Simulation summary

Within HSE06@PBE, perovskite barium zirconium trisulfide (Pnma, orthorhombic) is found to have a computed band gap of 2.09 eV. In experiments on BaZrS3 (Pnma), the band gap is 1.73 eV (perovskite, direct, UV-Vis and photoluminescence).
Within PET-OMat-S (machine-learned potential), CoFeReTi (P4mm, tetragonal) is found to have an elastic constant C44 of 84.47 GPa, a Poisson's ratio (Hill average) of 0.362, a longitudinal speed of sound in a polycrystal of 4.788 km/s, a transverse speed of sound in a polycrystal of 2.228 km/s and an elastic Debye temperature of 315.3 K.
SnGe2SeTe2 (P3m1, trigonal) was studied in PET-MAD-S 1.6 (machine-learned potential), where its shear modulus (Hill average) equals 20.91 GPa, its Young's modulus (Hill average) equals 50.36 GPa, its elastic constant C11 equals 74.09 GPa, its elastic constant C12 equals 16.19 GPa, its elastic constant C13 equals 20.06 GPa and its elastic constant C33 equals 26.13 GPa.
Within PBE, the (0 0 1) face of B20 nickel monosilicide (P2_13, cubic) (thickness t = 6.7 Å) is found to have a surface energy of 1.06 J/m2.
Within MS2, the (10-10) surface of wurtzite CdTe (P63mc) (11.9 Å film) (remark: doubtful: it includes the strain energy of another functional's geometry) is found to have a surface energy of 0.24 J/m2.
Zn at the Al position (Zn_Al) (next to 10 Al and 2 Nb) in Al5Nb (C2/c, monoclinic) (1 of 30 replaced) was studied in PBEsol, where its substitution energy equals 0.50 eV.
Within PBE, the (11-20) face of Ga3SbAs2 (P3m1, trigonal) (thickness t = 10.4 Å) is found to have a surface energy of 0.46 J/m2.
Within PBE, Nb2CO (R-3m) is found to have a density of states within about 0.2 eV of the Fermi level of 0.298 states/eV per atom.
Li3AlGa2O6 (C2/m) was studied in PBEsol, where its hole mass (harmonic mean over directions) equals 1.624 m_e and its energy of mixing from LiAlO2 and LiGaO2 in the R-3m structure equals 7.114 meV/atom.
pyrite-type NiS2 (Pa-3) was studied in MACE-MPA-0 (machine-learned potential), where its volume equals 14.7 Å³/atom. In the lab, NiS2 (Pa-3) shows a volume of 15.33 Å³/atom (diffraction).
The neutral Ge vacancy (V_Ge) (site 1 of 2) in GeSi2C2Sn (P3m1, trigonal) (48-atom simulation cell, with respect to the elemental phases) was studied in PBE, where its formation energy equals -0.49 eV.
The (0 1 0) face of AlNi2As (Pmc2_1, orthorhombic) (thickness t = 11.1 Å) was studied in PBEsol, where its computed band gap equals 0.00 eV.